formula & space group & system & method & remark & result & experimental value \\
\hline
zinc-blende CdSe & F$\bar{4}$3m & - & DFT-PBEsol & - & bulk modulus K 52 GPa & CdSe (P63mc): bulk modulus = 55 GPa \\
3R-MoS2 & R3m & at 0.5 GPa & GFN1-xTB (tight binding) & doubtful: it relaxed to a cell whose proportions differ from the given one's by over 8% & volume 18 Å³/atom & MoS2 (R3m) at ambient pressure: volume = 17.68 Å³/atom (diffraction) \\
NiPt$_{5}$Mn$_{6}$ & Pmmm & - & DFT-PBE & - & DOS within ~0.4 eV of E$_{F}$ 0.539 states/eV per atom; spin polarization ratio near the Fermi energy -12.90 %; maximum spin magnetic moment on a single atom 3.845 Bohr magnetons & - \\
TaAs & I41md & - & DFT (LDA) & without LO-TO splitting & maximum zone-center phonon frequency (no LO-TO splitting) 263 cm^-1 & highest zone-centre phonon = 261 cm⁻¹ (at room temperature, by polarised Raman scattering, on a single crystal) \\
ZnSiO3 & Imm2 & - & SevenNet-l3i5+D3(BJ) (machine-learned potential) & without LO-TO splitting & maximum zone-center phonon frequency (no LO-TO splitting) 846 cm^-1 & - \\
cubic BaZrO3 & Pm-3m & - & DFT-PBE & - & D$_{calc}$ 6.042 g/cm^3; average distance from each atom to its closest neighbor 2.293 Å; a-axis lattice constant 4.236 Å; mean bond length between the Zr site and its 6 nearest neighbours 2.118 Å & density = 6.26 g/cm³ (cubic, theoretical density), a = 4.18 Å (perovskite) \\
Y3Sc2BN6 & Cm & - & DFT-PBEsol & doubtful & hole conductivity effective mass (directional harmonic mean) 0.575 m_e & - \\
Zr$_{2}$BiLiO$_{6}$ & Pmm2 & - & DFT-PBEsol & - & calculated minimum direct band gap 2.722 eV & - \\
ZnCdS$_{2}$ & P3m1 & - & DFT-PBE & - & volume 23 Å³/atom & - \\
zincite (ZnO) & - & P = 8 GPa & DFT-PBE & doubtful & mean electronic dielectric constant ε$_{∞}$ 4.927 & ZnO (P63mc) at ambient pressure: electronic permittivity = 3.7 \\
Ti2TaNbN4 & Pmm2 & - & optB88-vdW & - & DOS within ~0.2 eV of E$_{F}$ 0.410 states/eV per atom & - \\
Ta$_{2}$Zn$_{2}$O$_{7}$ & Fd$\bar{3}$m & - & MACE-MPA-0 (machine-learned potential) & - & speed of sound (longitudinal, polycrystalline) 5.682 km s⁻¹; isotropic aggregate V$_{S}$ 3.137 km s⁻¹; Θ$_{D}$ (elastic) 447.9 K & - \\
Cu$_{5}$In$_{3}$O$_{4}$ & Cm & - & rSCAN & doubtful: it includes the strain energy of another functional's geometry & E$_{form}$ -0.5 eV/atom & - \\
WPbSe$_{4}$ & P2/m & cell parameters taken from SnWSe$_{4}$ & rev-vdW-DF2 & - & DOS within ~0.2 eV of E$_{F}$ 0.346 states/eV per atom & - \\
tetragonal BaO$_{2}$ & - & (110) biaxial strain, ε$_{∥}$ = +2%, ε$_{⊥}$ = 0 & DFT-PBE & - & softest optical mode frequency at q = 0 (negative if unstable) 60.46 cm^-1; mean electronic dielectric constant ε$_{∞}$ 3.472; isotropically averaged refractive index n(λ → ∞) 1.863 & unstrained BaO2 (I4/mmm): refractive index = 1.85 (at 589 nm, greatest principal value) \\
Mo$_{2}$WTaS$_{8}$ & Pmm2 & [001] axis strained uniaxially by -1.6% & GFN1-xTB (tight binding) & - & DOS within ~0.4 eV of E$_{F}$ 0.308 states/eV per atom; energy relative to the unstrained structure 2.308 meV atom⁻¹; σ$_{uniaxial}$ (tensile > 0) -2.687 GPa & - \\
GeSSe & P3m1 & - & PET-MAD-S 1.6+D3(BJ) (machine-learned potential) & - & softest optical mode frequency at q = 0 (negative if unstable) 25.29 cm^-1 & - \\
TiSiTe & - & two-dimensional structure, cell parameters taken from ZrSiTe & WC & - & DOS within ~0.2 eV of E$_{F}$ 0.406 states/eV per atom & - \\
GaIn$_{2}$Sb$_{3}$ & Imm2 & - & DFT-PBE & - & E$_{form}$ -0.1 eV/atom & - \\
Ga$_{2}$ScBP$_{4}$ & Pm & - & DFT-PBE & - & E$_{form}$ -0.3 eV/atom & - \\
trigonal In$_2$GaAlN$_4$ & P3m1, no. 156 & +0.5% biaxial strain in the (11-20) plane & DFT-PBE & - & a-axis lattice constant 3.377 Å; cell parameter along the c axis 11.12 Å; D$_{calc}$ 5.808 g/cm^3; average distance from each atom to its closest neighbor 1.996 Å; shortest center-to-vertex distance in the In coordination polyhedron 2.124 Å; maximum first-shell In–neighbour separation r$_{max}$ 2.214 Å & - \\
Ni$_{3}$PdSiGe$_{3}$ & Pm & - & SevenNet-0 (machine-learned potential) & - & bulk modulus K 139 GPa & - \\
GaP & P$\bar{6}$m2 & - & PBE+SOC & - & volume 18 Å³/atom & GaP (F-43m): volume = 20.24 Å³/atom (diffraction) \\
Ga3PAs2 & P3m1 & - & GFN1-xTB (tight binding) & - & VRH shear modulus G 30.52 GPa; E$_{Hill}$ 78.40 GPa; C11 106.1 GPa; C12 43.90 GPa; C13 33.47 GPa; C33 111.6 GPa & - \\